N₂TiWZr₂ (No. 38) / AM05 / density of states within about 0.2 eV of the Fermi energy 0.581 states/eV per atom
ordered Sn₀.₅Ge₀.₅ (No. 53), +1% uniaxial deformation along [010] / GFN1-xTB (tight binding) (remark: without LO-TO splitting) / maximum zone-center phonon frequency (no LO-TO splitting) 223 cm-1
Ca₂NbO₇Ta (No. 8) / DD-r2SCANH / calculated band-gap energy 7.51 eV
Rb2SrSe2O8 (R-3m) / PBEsol / average electronic part of the relative permittivity 2.863 / long-wavelength refractive index n_∞ averaged over polarisation directions 1.692 / n_e − n_o -0.029
CuPS3 (P42/mnm) / PBEsol / average volume per atom 20.4 Å³/atom
NTi₃ (No. 167) / vdW-DF3-opt2 / average volume per atom 13.6 Å³/atom
ordered Cd₀.₅Hg₀.₅Se (No. 123) / PBEsol+D3(BJ) / calculated band-gap energy 0.00 eV
Ni2GeO6 (C2/m) / rVV10 (remark: without LO-TO splitting) / maximum zone-center phonon frequency (no LO-TO splitting) 611 cm-1
SiTi₂ (No. 129) / LDA / density of states within about 0.2 eV of the Fermi energy 0.849 states/eV per atom / relative total energy (P6̄2m phase taken as zero) 35.79 meV/atom
Br₂I₄NaRb₂Rh (No. 12), at a pressure of 4 GPa / r2SCAN / longest Rb–neighbour distance in the first coordination sphere 3.808 Å / change in cell volume -20.03 %
AlCoMn₂ (No. 216), [110], [001] shear strain component = +4.5% / CHGNet 0.3.0 (machine-learned potential) / energy difference ΔE with respect to the unstrained lattice 4.512 meV/atom / shear stress component 2.280 GPa
Rb2NaP (P63/mmc), +0.75% biaxial strain in the (0001) plane / HSE06 / calculated minimum direct energy gap 0.817 eV / energy difference ΔE with respect to the unstrained lattice 0.394 meV/atom / average in-plane stress (σ_xx + σ_yy)/2 (tensile > 0) 0.245 GPa
TaCr2 (Fd-3m), +2% uniaxial strain along [111] / HSE06 / average volume per atom 13.6 Å³/atom [lab value: unstrained TaCr2 (P63/mmc): volume = 14.11 Å³/atom (diffraction)]
ordered SnS₀.₂₅Se₀.₅Te₀.₂₅ (No. 160), same cell size and shape as Ge₄SSe₂Te / PBEsol (remark: doubtful: it relaxed to a cell whose proportions differ from the given one's by over 8%) / density of states within about 0.2 eV of the Fermi energy 0.107 states/eV per atom
HfLa₂O₅ (No. 15) / PBE0+SOC / calculated band-gap energy 5.59 eV
GaRu₈ (No. 139) / PBEsol / E_f 0.03 eV atom⁻¹